At the hybrid DFT (HSE06) level, RbTlIn3Br5 (rubidium thallium indium bromide) in P1 shows a computed Eg (direct) of 2.55 eV.

At the DFT (r2SCAN) level, Sr19V12O49 in P3 shows an enthalpy of formation of -3.08 eV per atom.

According to r2SCAN+rVV10, Rb2PdI6 (rubidium palladium iodide) in I4/mmm has an atomic volume of 38.6 Å³ per atom. Experimentally, Rb2PdI6 (Fm-3m) has a volume of 38.87 Å³/atom (diffraction).

At the DFT (r2SCAN) level, Al4CO3S in Cmc21 shows an atomic volume of 13.7 Å³ per atom.

According to r2SCAN+U, CrAlLi6O4F4 in P2/c has an enthalpy of formation of -2.95 eV per atom.

At the r2SCAN+rVV10 level, InAgTeS in I212121 shows a density ρ of 5.59 g/cm3, an energy relative to competing phases of 44 meV per atom and a cohesive energy per atom of 3.26 eV per atom.

According to DFT (r2SCAN), BiO4I in P21 has an enthalpy of formation of -0.71 eV per atom.

At the r2SCAN+rVV10 level, CsCuIn2S4 in I-4m2 shows an atomic volume of 24.9 Å³ per atom.

At the DFT (r2SCAN) level, Al4CS4 in Cmc21 shows an atomic volume of 19.8 Å³ per atom.

At the r2SCAN+rVV10, Reuss's bound at 300 K level, α-Ti2O3 shows a BR (300 K, r2SCAN) of 230 GPa. When it is measured, the bulk modulus is 207.6 GPa (adiabatic).

According to PBEsol, for the best-conducting or the mean polarisation, Nb2PbCCl2 in P-3m1 (wavelength: 633, thickness: 10) has a first plasmon energy Ep (best-conducting or mean polarisation) of 8.24 eV.

According to DFT (r2SCAN), BeSiN2 in Pmc21 has an enthalpy of formation of -1.40 eV per atom.

According to hybrid DFT (HSE06), GaSiP in Imm2 has a computed Eg (direct) of 2.19 eV, a density ρ of 3.51 g/cm3 and an energy relative to competing phases of 47 meV per atom.

According to r2SCAN+rVV10, Zn2F5 (zinc fluoride) in Immm has a minimum ħω_p over polarizations of 2.06 eV, a total solar absorptance of a smooth, flat surface of 54 %, a localized surface plasmon resonance quality factor −ε1/ε2 at 633 nm of 0.63 and a spectral reflectance at 633 nm of 42 %.

According to DFT (r2SCAN), intermetallic MgRh4ZnBi2 in P4/mmm has a net magnetic moment μ of 0.00 Bohr magnetons per atom.

At the DFT (r2SCAN) level, KBa3Bi4O12 (potassium barium bismuth oxide) in Im-3m shows a density ρ of 7.59 g/cm3, an energy relative to competing phases of 1 meV per atom, a cohesive energy per atom of 4.34 eV per atom and a D(EF) of 0.10 per eV per atom.

At the at 1064 nm, r2SCAN carried to HSE06's gap by Miller's rule level, CsSbAsF7 in P1 (wavelength: 1064) shows a maximum phase-matched effective nonlinear coefficient at 1064 nm of 0.70 pm/V, a phase-matched figure of merit d_eff²/n³ at 1064 nm of 0.14 pm²/V², a Kurtz–Perry effective NLO coefficient dKP at a fundamental wavelength of 1064 nm of 1.32 pm/V and a d_max at 1064 nm for E(2ω) ∥ E(ω) of 2.59 pm/V.

According to r2SCAN+rVV10, wurtzite-derived Mg2SbN3 has a polarization switching barrier of 80.9 meV per atom.

According to DFT (r2SCAN), CoCaAsF in P4/nmm has a density ρ of 5.19 g/cm3, an energy relative to competing phases of -13 meV per atom, a cohesive energy per atom of 4.62 eV per atom and a D(EF) of 0.26 per eV per atom.

At the r2SCAN+rVV10 level, CsIBr2 in Cmcm shows a density ρ of 4.26 g/cm3, an energy relative to competing phases of 52 meV per atom and a cohesive energy per atom of 2.38 eV per atom. Measurements on CsIBr2 (Pnma) find a density of 4.25 g/cm³.

According to hybrid DFT (HSE06), NaSH in Imm2 has a computed Eg (direct) of 4.50 eV.

At the DFT (r2SCAN) level, NbP3O10 in P1 shows a high-frequency relative permittivity of 2.43, a minimum optical phonon frequency at q = 0 of 17 cm⁻¹ and a maximum phonon frequency ω_max at Γ (with NAC) of 1450 cm⁻¹.

At the r2SCAN+rVV10 level, CaRu2Si2 (calcium ruthenium silicide) in I4/mmm (element: Ca) shows an electric field gradient Vzz at the Ca site of -3.76 10²¹ V/m², an EFG asymmetry parameter η at Ca of 0.00, a CQ(⁴³Ca) of 3.71 MHz and a highest nuclear quadrupole resonance frequency of calcium-43 of 0.80 MHz.

According to r2SCAN+rVV10, NaNbS2 (sodium niobium sulfide) in R3m has an electron density-of-states effective mass of 2.13 m_e, an effective electron mass mn* in the direction of lowest mass of 0.45 m_e, an electron effective mass in the heaviest direction of 0.79 m_e, a vertical energy gap from the conduction band edge to the next band up of 1.01 eV, a valence-band DOS effective mass of 0.65 m_e and a hole effective mass in the lightest direction of 0.56 m_e.